AgAsBa2 (space group Fm-3m, cubic) by BEEF-vdW => B0 30 GPa
rocksalt SbSn (space group Fm-3m, cubic) by PET-OMAD-S (machine-learned potential) => B0 55 GPa
AlMgNiRu (space group F-43m, cubic) by PET-OMat-S (machine-learned potential) => B0 145 GPa
Cr2Sb2Sr (space group P-3m1, trigonal) by DFT-HSE06 => B0 46 GPa
B6Cr3Mo2W (space group C2, monoclinic) by DFT-PBEsol => B0 326 GPa
C4HfNb3 (space group Cmmm, orthorhombic) by PET-OMat-S (machine-learned potential) => B0 272 GPa
H2HfSe (space group R-3m, rhombohedral) by optB88-vdW => B0 58 GPa
AlKO4Zn2 (space group I-42m, tetragonal) by DFT-PBEsol => B0 108 GPa
Ti4GaC2P (space group P-6m2) by DFT-PBEsol => B0 167 GPa
BRu (space group Immm, orthorhombic) by DFT-PBEsol => B0 314 GPa; vs experiment: BRu (P-6m2): bulk modulus 261 GPa (powder)
BaSrAl3GaO8 (space group P3) by DFT-PBEsol => B0 102 GPa
InMg2 (space group I4/mmm, tetragonal) by PET-MAD-S 1.6 (machine-learned potential) => B0 43 GPa